First-principles data

We ran DFT (r2SCAN) on rhombohedral Br12 C1 Zr6 in R-3 and found that its B0 is 21 GPa.

When monoclinic Be4 Cu2 O5 in C2 is calculated with r²SCAN+U, the B0 is 168 GPa.

When SrCa2Co3N3 in Cmmm is calculated with DFT (r2SCAN), the B0 is 98 GPa.

When orthorhombic C4 Ta1 Zr3 in Cmmm is calculated with DFT (r2SCAN), the B0 is 257 GPa.

We ran DFT (r2SCAN) on orthorhombic Ga1 Ir1 Zn1 in Fdd2 and found that its B0 is 188 GPa.

We ran DFT-PBEsol on Mg2Ni9Ge7 in P-3m1 and found that its B0 is 136 GPa.

When tetragonal O6 Sn2 Zr1 in P4_2/mnm is calculated with DFT (r2SCAN), the B0 is 209 GPa.

When orthorhombic S4 Tl2 Zn3 in Ibam is calculated with r²SCAN+rVV10, the B0 is 41 GPa.

We ran DFT (r2SCAN) on monoclinic N3 Sc1 Ti2 in C2/m and found that its B0 is 267 GPa.

When orthorhombic O8 Sr2 Ti3 in Cmm2 is calculated with DFT (r2SCAN), the B0 is 141 GPa.

When tetragonal Sb3 Ta5 W4 in P4_2/mmc is calculated with r²SCAN+rVV10, the B0 is 233 GPa.

When orthorhombic C1 Mo2 in Pbcn is calculated with DFT (r2SCAN), the B0 is 308 GPa. In experiments on it, the bulk modulus is 307 GPa (by high-pressure x-ray diffraction).

When tetragonal Al4 O12 Si3 in I4_122 is calculated with DFT (r2SCAN), the B0 is 215 GPa.

We ran DFT (r2SCAN) on trigonal Ti2C in R-3m and found that its B0 is 143 GPa.

When Bi2TeS2 in R-3m is calculated with DFT (r2SCAN), the B0 is 22 GPa.

When cubic Er1 Ru4 Zr3 in Im-3m is calculated with r²SCAN+U, the B0 is 175 GPa.

We ran r²SCAN+U on CuBe3AlO5 in R3m and found that its B0 is 208 GPa.

We ran DFT (r2SCAN) on hexagonal Fe1 N1 in P6_3mc and found that its B0 is 167 GPa. In experiments on Fe1 N1 (P63/mmc), the bulk modulus is 185 GPa (single crystal, single-crystal synchrotron XRD in a diamond anvil cell).

When hexagonal Al1 B8 Mg2 Sc1 in P6/mmm is calculated with DFT (r2SCAN), the B0 is 174 GPa.

We ran DFT (r2SCAN) on rhombohedral Ca2 N1 Na2 in R-3m and found that its B0 is 20 GPa.

When ZnGe2Se in R3m is calculated with DFT (r2SCAN), the B0 is 65 GPa.

We ran r²SCAN+rVV10 on trigonal Ni1 S2 Zr1 in P3m1 and found that its B0 is 128 GPa.

When tetragonal F4 N3 Y5 in I4/mmm is calculated with r²SCAN+D4, the B0 is 150 GPa.

We ran DFT (r2SCAN) on tetragonal B4 Ca1 Re4 in P4_2/n and found that its B0 is 258 GPa.